First-principles data

AM05 predicts that rock-salt barium sulfide (Fm-3m) has a volume per atom of 32 A^3/atom. When it is measured, the volume is 32.58 Å³/atom (diffraction).

PBEsol gives rock-salt cesium hydride (Fm-3m) a mass per unit volume of 3.627 g cm⁻³, a mean NN distance of 3.130 Å, a lattice parameter a of 6.259 Å and an avg. NN distance at the Cs site (6 neighbors) of 3.130 Å. Measurements on it find a density of 3.4 g/cm³ (B1) and a = 6.389 Å (rock-salt).